Computed values

PBEsol run on tetragonal MgHf4Zn [P4/mmm] finished: DOS near EF (about ±0.4 eV) = 0.752 states/eV per atom, highest Γ-point phonon frequency of the simulation cell = 235.2 cm-1
HSE06 run on L12 FePd3 [Pm-3m] finished: DOS near EF (about ±0.4 eV) = 0.374 states/eV per atom, electron spin polarization in an energy window around EF = -38.57 %, largest on-site spin moment = 3.855 Bohr magnetons; vs expt.: ordered moment 3 μB (for Fe, neutron diffraction)
PBEsol run on cubic dititanium carbide [Fd-3m] finished: DOS near EF (about ±0.4 eV) = 0.521 states/eV per atom
HSE06 run on tetragonal Pt4Pd6LiAu [I4/mmm] finished: DOS near EF (about ±0.4 eV) = 0.876 states/eV per atom